Within DFT (PBEsol), Mn4Fe2Si3Ge3 (space group Imm2) is found to have a formation energy from the elements of -0.25 eV/atom.

NbZnPt2 (space group P4/mmm) was studied in DFT (LDA), where its density of electronic states g(E) within roughly 0.2 eV on either side of the Fermi level equals 0.774 states/eV per atom and its Fermi velocity averaged over the Fermi surface equals 3.335 10⁵ m/s.

Al4AsSb3 (space group R3m) was studied in DFT (r2SCAN), where its formation energy from the elements equals -0.33 eV/atom.

Within DFT (LDA), Cd4SSeTe2 (space group P-42m) is found to have a lowest optical-branch frequency at the BZ center (negative for an imaginary mode) of 38.00 1/cm.

CdAlInSeTe3 (space group P1) was studied in PET-OMat-S+D3(BJ) (machine-learned potential), where its volume per atom equals 31.4 A^3/atom.

Within DFT (PBEsol), EuAg2GaGe (space group I4mm) is found to have a theoretical density of 8.468 g/cc, a mean nearest-neighbour distance of 2.666 Å, a cell length a of 4.335 Å, a lattice constant c of 10.64 Å and a ⟨d⟩ from the Eu site to its 16 NNs of 3.365 Å.

Zn3S2Te (space group P3m1) was studied in PET-MAD-S 1.6 (machine-learned potential), where its volume per atom equals 22.4 A^3/atom.

Within DFT (PBEsol), NaCaLaBr6 (space group P3) is found to have a c33 of 48.57 GPa, a c44 of 21.60 GPa, a Poisson's ratio (Hill) of 0.313, a longitudinal sound velocity v_l (polycrystalline) of 3.458 km s⁻¹, a polycrystalline shear wave velocity of 1.804 km s⁻¹ and an elastic Debye temperature θ_D of 200.0 K.

Ga5Al3N7Sb (space group P3m1) was studied in DFT (PBEsol), where its volume per atom equals 12.8 A^3/atom.

VNb2CN2 (space group I4/mmm) (on the lattice of TiNb2CN2) was studied in DFT (r2SCAN), where its mean nearest-neighbour distance equals 2.109 Å and its ⟨d⟩ from the V site to its 6 NNs equals 2.196 Å.

Within AM05, AgInSn2 (space group P4/mmm) (+6.75% shear strain between [100] and [001]) is found to have a density of electronic states g(E) within roughly 0.2 eV on either side of the Fermi level of 0.373 states/eV per atom, a Fermi velocity averaged over the Fermi surface of 9.534 10⁵ m/s and a shear stress σ_s of 0.894 GPa.

Bi2OS2 (space group P4/nmm) (+2% (001) biaxial strain) was studied in LAK, where its computed minimum direct band gap equals 1.407 eV. As measured, Bi2OS2 (P4/nmm) has an optical gap of 0.99 eV (from a Tauc plot that assumes a direct transition, at an unstated temperature, by diffuse reflectance, on a powder).

Within r2SCAN+SOC, Zr3RhIn3Ge2 (space group P-62m) (remark: doubtful: it includes the strain energy of another functional's geometry) is found to have a formation energy from the elements of -0.51 eV/atom.

Pb3Mg2Se2Te3 (space group Imm2) was studied in DFT (r2SCAN), where its computed minimum direct band gap equals 1.219 eV.

HfZr2Cu (space group P4/mmm) (+0.8% (001) biaxial strain) was studied in DFT (r2SCAN), where its volume per atom equals 20.1 A^3/atom.

Within r2SCAN+rVV10, Ru4S3OCl4 (space group P3m1) is found to have a computed bandgap of 0.00 eV.

Si3CGe2 (space group I-4m2) (uniaxial strain ∥ [110]: -1.2%) was studied in DFT (r2SCAN), where its density of electronic states g(E) within roughly 0.2 eV on either side of the Fermi level equals 0.042 states/eV per atom, its strain energy equals 1.174 meV per atom and its uniaxial stress (+ tensile, − compressive) equals -1.810 GPa.

Within DFT (PBEsol), MgZnO2 (space group I41/amd) (-2.4% uniaxial strain along [001], other dimensions held) is found to have a strain energy of 5.264 meV per atom and a uniaxial stress (+ tensile, − compressive) of -7.299 GPa.

ScAuZnAl (space group F-43m) was studied in hybrid DFT (HSE06) (remark: without LO-TO splitting), where its maximum zone-center phonon frequency (no LO-TO splitting) equals 240 1/cm.

Within rigid-ion Morse (force field), TiSiO4 (space group I-4) is found to have a Hill shear modulus of 34.39 GPa, a Hill-averaged Young's modulus of 93.33 GPa, a c11 of 132.7 GPa, a c12 of 96.50 GPa, a c44 of 52.79 GPa and a Poisson's ratio (Hill) of 0.357.

Within MACE-MPA-0 (machine-learned potential), LaCuGe2Si (space group I4mm) is found to have a c44 of 43.81 GPa, a Poisson's ratio (Hill) of 0.356, a longitudinal sound velocity v_l (polycrystalline) of 4.196 km s⁻¹, a polycrystalline shear wave velocity of 1.982 km s⁻¹ and an elastic Debye temperature θ_D of 247.1 K.

KSnF3 (space group P21/m) was studied in DFT (LDA) (remark: doubtful), where its average electron effective mass equals 0.78 m0.

Within hybrid DFT (HSE06), RbCuS (space group Cmcm) is found to have a computed minimum direct band gap of 2.860 eV.

Within PET-OMat-S (machine-learned potential), TiNb2Ni3 (space group P4/mmm) is found to have a volume per atom of 14.0 A^3/atom.